Calculated properties

r²SCAN predicts that Ba6AlSnSb [P-6, No. 174] has an enthalpy of formation of -0.7 eV per atom. HSE predicts that Nb7Ru [I4/mmm] has a calculated E_gap of 0.0 eV. GGA-PBEsol predicts that monoclinic LaTaO4 has a cell volume per atom of 13 Å3/atom. Measurements on it find a volume of 13.58 Å³/atom (diffraction). GFN1-xTB (tight binding) predicts that karrooite (MgTi2O5) [Cmcm, No. 63] (under +1.8% shear between [010] and [100]) has a calculated smallest valence-to-conduction band gap at the same k-point of 1.811 eV. When unstrained MgTi2O5 (pseudobrookite, Cmcm) is measured, the band gap is 3.4 eV. WC gives AuGeSb [F-43m, No. 216] (uniaxial strain ε = +1% along [110]) a DOS within ~0.2 eV of EF of 0.282 states/eV per atom and an average band velocity magnitude at EF of 7.972 10⁵ m/s. PET-MAD-S 1.6 (machine-learned potential) gives Ag2CuSbS4 [I-42m, No. 121] an enthalpy of formation of -0.2 eV per atom. GAM gives ordered In0.5Al0.5Te [Cm, No. 8] (remark: doubtful: it relaxed to a cell whose proportions differ from the given one's by over 8%) an enthalpy of formation of 0.0 eV per atom. r2SCAN+SOC predicts that ZrCr2SiC4 [P3m1, No. 156] has a DOS within ~0.2 eV of EF of 0.477 states/eV per atom. SevenNet-0 (machine-learned potential) gives MgSc2SiO6 [R-3, No. 148] a cell volume per atom of 10 Å3/atom. BLYP gives Ba2HfNbO6 [Fm-3m] (+3% biaxial strain in the (111) plane) a DOS within ~0.2 eV of EF of 0.261 states/eV per atom. r²SCAN gives NaLiTlPO4 [I-4, No. 82] a cell volume per atom of 13 Å3/atom. TASK gives CH4N2Te [P21212] an average electron effective mass of 1.22 m₀.